Calculated properties

| crystal | symmetry | case | theory | remark | result | observed |
|---|---|---|---|---|---|---|
| AlAs | - | - | PBEsol+D3(BJ) | - | orientationally averaged electronic relative permittivity ε$_r$,∞ 9.593; polarization-averaged long-wavelength refractive index 3.097; birefringence (n$_e$ − n$_o$) 0.000 | electronic permittivity 8.16 (300 K), refractive index 3.178 (zincblende, at 573 nm) |
| Hf$_3$ZrO$_8$ | P$\bar{4}$m2 | (001) in-plane biaxial strain of -2% | vdW-DF-C09 | doubtful | hole conductivity effective mass (directional harmonic mean) 1.150 m_0 | - |
| HgS | R3m | - | HISS | - | average volume per atom 25.4 Å^3/atom | HgS (F-43m): volume 25.05 Å³/atom (diffraction) |
| Fe2 N1 Ni1 Pt1 | P4/mmm | at 10 GPa | r2SCAN | - | net spin moment 1.30 μ_B/atom | - |